DFT results

## CsSc2ThAsTe3 in P-3m1
r2SCAN results
bulk modulus: 47 GPa

## Li$_{3}$Ba$_{3}$CuZnGe$_{2}$SiS$_{12}$ in P1, P$_\text{S}$
r2SCAN, against HSE06's band edges results
defect's acceptor level, above the valence-band top: 1.35 eV
defect's deepest level, from the nearer band edge: 1.35 eV
defect's classical barrier to capture: 1.88 eV

## monoclinic gallium(III) sulfide
HSEsol results
volume: 21 Å³/atom
experiment: volume = 21.34 Å³/atom (294 K, diffraction)

## Li$_{14}$UZr$_{6}$N$_{14}$ in P$\bar{3}$
r2SCAN results
formation energy: -1.3 eV/atom